Simulation summary

BLYP gives K2Te3 (space group Pnma) (+3.6% shear deformation between [010] and [001]) a calculated lowest direct bandgap of 0.889 eV. DFT (LDA) predicts that AlAsGaSb (space group P3m1) has a C33 of 135.3 GPa and a C44 of 28.11 GPa. In the lab, GaAs (zincblende, F-43m) shows a bulk modulus of 75.5 GPa (300 K). AM05 gives wurtzite GaAs (space group P63mc) an incompressibility of 66 GPa. DFT (PBEsol) gives AlGa3N4 (space group P-43m) (constrained to the Sc3AlN4 lattice) a directionally averaged hole effective mass (harmonic mean) of 0.296 m_e. DFT (LDA) predicts that FeZn (space group Pm-3m) has a net magnetization of 0.88 μB/atom. DFT (PBE) gives BaO6PbZr2 (space group Amm2) a calculated VBM–CBM gap of 3.51 eV. DFT (LDA) predicts that F2NbTe (space group P4/mmm) has a calculated VBM–CBM gap of 0.00 eV. AM05 predicts that AuPdSn8 (space group C222) ((001) in-plane biaxial strain of +2%, no out-of-plane cell relaxation) (remark: doubtful: the k-mesh, or the interpolation on it, may be too coarse) has a density of states N(E) averaged over approximately E_F ± 0.2 eV of 0.422 states/eV per atom. DFT (PBEsol) gives Al5As4P (space group R3m) a calculated VBM–CBM gap of 1.27 eV. SevenNet-l3i5 (machine-learned potential) gives Al2InN3 (space group Cm) a V/N of 12.3 Å3/atom. DFT (PBE) predicts that CrMo2N6Ta3 (space group C2/m) has a unit-cell edge length a of 14.84 Å, a lattice constant b of 2.901 Å, a c-axis lattice parameter of 5.697 Å, a density ρ of 11.79 g/cm³, a mean nearest-neighbour (NN) spacing of 2.161 Å and a conventional unit cell angle β of 90.02 deg. HSE06@PBE gives In2GeSiO7 (space group Cm) (-3% biaxial strain in the (001) plane) a calculated lowest direct bandgap of 4.577 eV. Measurements on Ga3Lu (Pm-3m) find a volume of 18.11 Å³/atom (diffraction). DFT (PBE) gives Ga3Lu (space group Pm-3m) a V/N of 18.8 Å3/atom. MACE-MPA-0 (machine-learned potential) gives Cu2GeLi4Sb (space group P-4m2) (ε_biax = +1.2% in the (100) plane) an energy relative to the unstrained structure of 1.783 meV atom⁻¹ and a mean in-plane normal stress in the tension-positive convention of 1.585 GPa. DFT (r2SCAN) predicts that Cu3Sn (space group P63/mmc) (uniaxial strain ε = -1.5% along [1-100]) has a uniaxial stress (tension positive) of -1.093 GPa. Experiment gives MoS2 (R3m) at ambient pressure a volume of 17.73 Å³/atom (diffraction). vdW-DF-C09 gives 3R-MoS2 (space group R3m) (at 2 GPa) a V/N of 16.7 Å3/atom. DFT (r2SCAN) predicts that MoNbSi6Ti (space group P2) ((001) in-plane biaxial strain of +2.25%, no out-of-plane cell relaxation) (remark: doubtful) has an energy relative to the unstrained structure of 20.04 meV atom⁻¹. Measurements on unstrained BaO3Ti (perovskite, P4mm) find a band gap of 3.3 eV (approximate). GLLB-SC gives tetragonal BaO3Ti ((001) in-plane biaxial strain of +1.5%, no out-of-plane cell relaxation) a calculated VBM–CBM gap of 3.79 eV. DFT (PBEsol) predicts that PtPdFe2 (space group C2/m) has a density ρ of 12.81 g/cm³, a mean nearest-neighbour (NN) spacing of 2.644 Å, a unit-cell edge length a of 8.731 Å, a lattice constant b of 2.681 Å, a c-axis lattice parameter of 4.650 Å and a conventional unit cell angle β of 100.2 deg. DFT (PBE) predicts that MoO6W (space group P4/mmm) has a V/N of 14.0 Å3/atom. PBE+D3(BJ) gives Al3B3N4P2 (space group Amm2) a V/N of 13.0 Å3/atom. PET-MAD-S 1.6 (machine-learned potential) gives omeiite (OsAs2) (space group Pnnm) an incompressibility of 162 GPa. DFT (r2SCAN) gives LaSc3O6 (space group P3m1) a calculated VBM–CBM gap of 3.74 eV. r2SCAN+D4 gives I4InNa (space group P3m1) a density of states N(E) averaged over approximately E_F ± 0.2 eV of 0.624 states/eV per atom. DFT (PBEsol) gives CGe4 (space group I-4m2) a density of states N(E) averaged over approximately E_F ± 0.2 eV of 0.095 states/eV per atom. In the lab, unstrained GaTi3 (P63/mmc) shows a volume of 16.54 Å³/atom (diffraction). PET-OMat-S (machine-learned potential) predicts that D019 GaTi3 (space group P63/mmc) (ε_biax = -0.75% in the (0001) plane) has a V/N of 16.2 Å3/atom. DFT (PBEsol) predicts that an ultrathin sheet of HfSe4Zr (strained +3% along both in-plane axes) has an electron affinity (EA) of 5.09 eV. DFT (PBE) gives CO2Ti2 (space group I-4m2) (remark: without LO-TO splitting) an ω_max(Γ) of 727 1/cm. rigid-ion Morse (force field) gives Mg3O7Zn4 (space group Imm2) (+0.75% shear deformation between [010] and [100]) an energy relative to the unstrained structure of 0.028 meV atom⁻¹ and a stress in shear of 0.100 GPa. GFN1-xTB (tight binding) predicts that CuAu-ordered GaAlAs2 (space group P-4m2) has an energy relative to the ordered C222 structure of 1.062 meV atom⁻¹. SCAN gives 3C-CSi (space group F-43m) (ε_biax = -2% in the (001) plane) a frequency of the lowest Γ-point optical mode (negative values denote imaginary frequencies) of 808.1 1/cm. DFT (PBEsol) gives AsF6KRb2 (space group Fm-3m) (+0.75% shear deformation between [001] and [110]) an energy relative to the unstrained structure of 0.012 meV atom⁻¹ and a stress in shear of 0.022 GPa.